Computed values

PBEsol gives Cu<sub>4</sub>I<sub>3</sub>Br [P-43m] a longitudinal wave speed c<sub>L</sub> in a polycrystal of 3.442 km/s, a v<sub>t</sub> (polycrystal) of 1.603 km/s and a θ<sub>D</sub> from elastic constants of 183.4 K.
EAM (force field) gives hcp Ag (biaxially strained by +1% in the (0001) plane, cell otherwise fixed) (remark: without LO-TO splitting) a highest Γ-point phonon frequency of 165 cm^-1.
PW91 predicts that RuCuTi2 [P4/mmm] (on the lattice of RuCuAl2) has a D(E) averaged from about 0.2 eV below to about 0.2 eV above E<sub>F</sub> of 0.908 states/eV per atom and a mean magnitude of the group velocity on the Fermi surface of 2.700 10⁵ m/s.
PET-OMAD-S (machine-learned potential) gives ZnAl2Se4 [I-4] (on the lattice of CdAl2Se4) a C44 of 31.63 GPa, a polycrystalline Poisson's ratio ν (Hill average) of 0.191, a longitudinal wave speed c<sub>L</sub> in a polycrystal of 3.925 km/s, a v<sub>t</sub> (polycrystal) of 2.426 km/s and a θ<sub>D</sub> from elastic constants of 271.4 K.
PBE predicts that NbZr<sub>2</sub>HfN<sub>4</sub> [P-6m2] has a D(E) averaged from about 0.2 eV below to about 0.2 eV above E<sub>F</sub> of 0.361 states/eV per atom.
HSE06@PBE predicts that cubic antiperovskite Na<sub>3</sub>OI has a calculated band-gap energy of 3.7 eV.
LDA predicts that TaC<sub>2</sub> [P6/mmm] has a D(E) averaged from about 0.2 eV below to about 0.2 eV above E<sub>F</sub> of 0.449 states/eV per atom, a mean magnitude of the group velocity on the Fermi surface of 7.955 10⁵ m/s, an intraband plasma frequency ω<sub>p</sub> (isotropic average) of 10.30 eV, an in-plane Drude plasma frequency of 10.30 eV, a c-axis Drude plasma frequency of 10.31 eV and a direction-averaged ρλ of 4.311 10⁻¹⁶ Ω m².
As measured, CdS (F-43m) has a highest zone-centre phonon of 246 cm⁻¹ (film, 4.1 nm, 100 K, in situ resonant Raman). PET-OMAD-S (machine-learned potential) gives CdS [P63/mmc] (remark: without LO-TO splitting) a highest Γ-point phonon frequency of 263 cm^-1.